Computed values

HSE06 run on CaTiAu2Ge in I-4m2 finished: wavenumber of the lowest-lying optical phonon at the Brillouin zone centre (negative if imaginary) = 62.19 cm-1
r²SCAN run on CaPtN in #131, +1.5% equibiaxial strain in (110) finished: out-of-plane strain ε⊥ for the (110) orientation = -1.442 %
rVV10 run on Nb₄S₅Se₃ in #156 finished: DOS within ~0.4 eV of EF = 0.743 states/eV per atom, G_VRH = 18.32 GPa, modulus of elasticity (Hill average) = 48.84 GPa, elastic tensor component C11 = 150.3 GPa, elastic tensor component C12 = 55.90 GPa, elastic tensor component C13 = 14.69 GPa
GGA-PBEsol run on CaPdRuSiGe in C2221 finished: DOS within ~0.4 eV of EF = 0.407 states/eV per atom, G_VRH = 68.45 GPa, modulus of elasticity (Hill average) = 172.7 GPa, highest phonon frequency at q = 0 for the cell used in the calculation = 370.4 cm-1, mixing energy relative to CaPdRuGe₂ and CaPdRuSi₂ in the I4̄m2 structure = -4.295 meV per atom, ν_VRH = 0.262
LDA run on Fe2AlGe in Fm-3m finished: magnetic moment = 0.0 μB/atom
r²SCAN run on CdZn₃Se₄ in #6, cell parameters taken from MgZn₃Se₄ finished: wavenumber of the lowest-lying optical phonon at the Brillouin zone centre (negative if imaginary) = 37.37 cm-1, one-third of the trace of the high-frequency dielectric tensor = 6.332, polarization-averaged long-wavelength refractive index = 2.516
HSEsol run on Ca₂Sc₆O in #225 finished: cell volume per atom = 24 Å³/atom
GGA-PBEsol run on CaCu2SiSe2Te2 in C2 (remark: doubtful: it relaxed to a cell whose proportions differ from the given one's by over 8%) finished: average electron effective mass = 0.33 m₀
PBEsol+D3 run on 3C-SiC in F-43m, +0.5% biaxial strain in the (110) plane finished: cell volume per atom = 11 Å³/atom; vs expt.: unstrained SiC (F-43m): volume = 10.35 Å³/atom (diffraction)
r²SCAN run on NaInAs2O7 in C2 finished: cell volume per atom = 13 Å³/atom; vs expt.: NaInAs2O7 (C2/c): volume = 13.10 Å³/atom (293 K, diffraction)
LDA run on Ag₃Cu in #139 (remark: doubtful: it includes the strain energy of another functional's geometry) finished: formation energy = 0.1 eV atom⁻¹
PBEsol on HSE06 bands+SOC run on ScInGa2N4 in P2/m, +2% uniaxial strain along [001] finished: directionally averaged electron mobility at 300 K = 445.7 cm²/(V s), μn (∥ stress, 300 K) = 495.2 cm²/(V s), average μe perpendicular to the stress direction at T = 300 K = 421.0 cm²/(V s)
LDA run on WC-type ZrS finished: DOS within ~0.2 eV of EF = 0.135 states/eV per atom
MACE-MPA-0 (machine-learned potential) run on BaHgIn₃ in #119 finished: G_VRH = 13.75 GPa, modulus of elasticity (Hill average) = 36.06 GPa, elastic tensor component C11 = 43.29 GPa, elastic tensor component C12 = 20.77 GPa, elastic tensor component C13 = 27.70 GPa, elastic tensor component C33 = 50.33 GPa
PET-OMAD-S+D3(BJ) (machine-learned potential) run on MgCdPbZnSe₄ in #82 finished: cell volume per atom = 27 Å³/atom
LDA run on Ag₂CdSiSeTe₃ in #8 finished: calculated lowest direct band-gap energy E_dir = 0.237 eV